First-principles data

TaMoCo6 [P-6m2], neutral Co vacancy (site 2 of 2), 24-atom cell, from the pure elements / SevenNet-l3i5 (machine-learned potential) / energy of formation: 1.51 eV
SrSnP(100) surface [P4/nmm], 6.5 Å thick layer / DFT-PBEsol / γ_surf: 0.73 J/m²
Co₃NiSi₂ [Pm] / DFT-r2SCAN / formation energy: -0.40 eV per atom
NiRu(110) surface [P4/mmm], 5.4 Å thick layer / DFT-r2SCAN / DOS near EF (about ±0.2 eV): 1.498 states/eV per atom
TaMoS₃Se [P3m1] / rev-vdW-DF2 / DOS near EF (about ±0.4 eV): 0.358 states/eV per atom
BaNCSCl(010) surface [P2₁/m], 11.4 Å thick layer / DFT-PBEsol / electron affinity χ: 1.70 eV
RuCoGa₂ [P4/mmm] / DFT (LDA) / mean atomic volume: 12.2 Å³/atom
zinc silicon nitride (ZnSiN₂) [P3m1] / DFT-r2SCAN / computed largest energy gap near the Fermi level: 1.016 eV / computed ε(lowest unoccupied) − ε(highest occupied): 1.016 eV
InBTeF₄ [F4̄3m], neutral antisite Te on the In sublattice, 28-atom host supercell, chemical potentials taken from the elemental phases / PET-MAD-S 1.6 (machine-learned potential) / energy of formation: 1.20 eV
HfZrSnS₆ [P3m1], neutral Hf self-interstitial, 36-atom host supercell, chemical potentials taken from the elemental phases / PET-MAD-S 1.6+D3(BJ) (machine-learned potential) / energy of formation: -3.11 eV
GST (Ge₂Sb₂Te₅) [Cm], neutral Ge self-interstitial, 36-atom host supercell, chemical potentials taken from the elemental phases / DFT-PBE (remark: doubtful) / energy of formation: -0.01 eV
YSc₃AlInN₆ [Pmm2] / DFT-PBEsol / formation energy: -1.42 eV per atom
ordered Sn₀.₂₅Si₀.₂₅Ge₀.₅ [Fmm2] / DFT-PBEsol / lattice parameter along the a axis: 4.132 Å / b-axis length: 9.897 Å / unit-cell edge length c: 10.28 Å / crystallographic density Dx: 4.614 g/cm^3 / mean NN distance: 2.464 Å / smallest separation between two non-hydrogen atoms: 2.431 Å
WTiSe₂Te₂ [P6̄m2], neutral antisite W on the Ti sublattice, 24-atom host supercell, chemical potentials taken from the elemental phases / PET-MAD-S 1.6 (machine-learned potential) (remark: doubtful: it includes the strain energy of another functional's geometry) / energy of formation: 1.73 eV
Y₂Sc₂InN₅(100) surface [C2/m], 4.8 Å thick layer / DFT-r2SCAN (remark: doubtful: it includes the strain energy of another functional's geometry) / γ_surf: 3.23 J/m²
BaAgAs(112̄0) surface [P6₃/mmc], 9.1 Å thick layer / PET-MAD-S 1.6 (machine-learned potential) / γ_surf: 0.77 J/m²
δ′-dititanium nitride / revPBE / DOS near EF (about ±0.4 eV): 0.472 states/eV per atom
PtCoO₂ [R3̄m], Cu-on-Co substitution, 25% Cu substitution / DFT-PBE / DOS near EF (about ±0.4 eV): 0.399 states/eV per atom / spin polarisation near the Fermi level: -16.52 % / largest atomic spin magnetic moment: 0.644 Bohr magnetons
LaYGeO₅ [Pc], F-on-O substitution (site 4 of 10), substitution level 1/20 / DFT-PBE / net magnetic moment of the simulation cell (spin only): 1 Bohr magnetons / largest atomic spin magnetic moment: 0.145 Bohr magnetons
hcp cadmium(101̄1) surface [P6₃/mmc], 9.5 Å thick layer / DFT (LDA) (remark: doubtful: the cells may differ in a second way, such as a distortion that only some of them made, so their differences needn't come from the stated change) / WF: 4.33 eV; vs experiment: Cd (A3, P63/mmc): work function = 4.1 eV
InGaMgO₄ [R3m], neutral O monovacancy (next to 3 In and 1 Mg), simulation box of 28 atoms / HSE06@PBE / computed largest energy gap near the Fermi level: 1.743 eV / computed ε(lowest unoccupied) − ε(highest occupied): 1.743 eV
rocksalt indium nitride(110) surface [Fm3̄m], 6.6 Å thick layer / DFT-PBEsol / mean NN distance: 2.211 Å / slab thickness between the outermost nuclei: 4.820 Å / separation of the closest pair of atoms: 2.181 Å
InGaScAlO6 [Cm] / DFT-r2SCAN (remark: doubtful: it includes the strain energy of another functional's geometry) / formation energy: -2.64 eV per atom
rhombohedral sodium niobate(112̄0) surface [R3c], 5.5 Å thick layer / DFT-PBE / computed Eg (direct): 3.332 eV; vs experiment: bulk NaNbO3 (Pbcm): smallest direct gap = 4.45 eV (295 K, spectroscopic ellipsometry)
TiPtSe₂Te₂, Bi-on-Te substitution (next to 3 Ti) in a sheet, substitution level 1/8 / DFT-r2SCAN / DOS near EF (about ±0.4 eV): 0.324 states/eV per atom
IrNiCuAl3 [P4mm] / SevenNet-0 (machine-learned potential) (remark: doubtful: it relaxed to a cell whose proportions differ from the given one's by over 8%) / K0: 148 GPa
InAlN2 [Pna21] / DFT-PBE (remark: doubtful: it includes the strain energy of another functional's geometry) / formation energy: -0.60 eV per atom
1T-TaS2 [P-3m1] / DFT (LDA) / DOS near EF (about ±0.2 eV): 0.453 states/eV per atom / average band velocity magnitude at EF: 5.750 10⁵ m/s
ordered W₀.₇₅Mo₀.₂₅O₃ [P4], N-on-O substitution (site 4 of 6), 8.33% N substitution / DFT-PBE / lattice parameter along the a axis: 5.354 Å / unit-cell edge length c: 8.058 Å / average distance from the dopant atom to the nearest neighboring atom: 1.790 Å / relative change in mean atomic volume: 1.579 %
Ca3Cu8 [Im-3m], Cd substituting for Cu (6-fold site), 3.12% Cd / DFT-r2SCAN / lattice parameter along the a axis: 9.098 Å / avg. dopant–NN distance (6 neighbors): 2.603 Å / relative change in mean atomic volume: 2.058 %
TiTa₂MoSi₈ [Pmm2] / DFT-PBE / mean atomic volume: 14.7 Å³/atom
Na2Ag3Cl5 [C2/m], (010) surface, 3.9 Å film / DFT-PBEsol / ionization potential (IP): 5.68 eV